Compound; Space group; Case; Theory; Computed band gap Eg [eV]; measured
lanthanum ferrite (LaFeO₃); Pm-3m; -; DFT (PBEsol); 0.0; -
CdHgTe₂ (11-20); P3m1; t_film = 4.6 Å; HSE06 hybrid DFT; 2.6; -
GaAl3N4; Pmn21; (100) surface, 7.8 Å film; PBE0@PBE; 4.5; Al0.75Ga0.25N (alloy, wurtzite, P63mc): band gap = 5.25 eV (film, 300 K, deep-UV photoluminescence)
Ge₅SSe₂Te₂ (0 1 0); Cm; t_film = 8.0 Å; HSEsol; 1.1; -
WMoSe4; C2/m; sheet, 1 layer; r2SCAN meta-GGA; 1.6; Mo0.5W0.5Se2 (monolayer, P63/mmc): optical gap = 1.57 eV (monolayer, 300 K, photoluminescence)
ScGe₂SbSe₅; P3m1; -; HSE06 hybrid DFT; 0.9; -
aluminum niobate (AlNbO₄); Cmmm; (0 1 0) surface, t_film = 9.7 Å; HSE06 hybrid DFT; 2.9; -
alpha-strontium disilicide; -; -; PBE+D3(BJ); 0.0; band gap = 0.04 eV (polycrystal, electrical transport)
ZrPtSi₂ (0 1 0); Pmc2₁; t_film = 20.8 Å; DFT (PBEsol); 0.0; -
delafossite copper aluminum oxide; R-3m; -; PBE+D3; 1.9; -
TaVO₅ (0 1 0); P2₁/m; t_film = 7.4 Å; HSE06 hybrid DFT; 3.1; -
CaSrO₄ (1 0 0); I422; t_film = 9.7 Å; DFT (PBEsol); 2.4; -
Zr₂SnGeO₈; I-42m; -; DFT (PBEsol); 2.5; -
Cs₂TiCl₃Br₃ (11-20); R3m; t_film = 7.4 Å; HSE06 hybrid DFT; 3.1; -
zinc-blende gallium arsenide (1 1 0); F-43m; t_film = 22.0 Å; HSE06@PBE; 1.5; bulk GaAs (sphalerite, F-43m): band gap = 1.43 eV (at Γ)
Pt4Tl2Bi3I3; Cm; -; HSE06 hybrid DFT; 0.3; -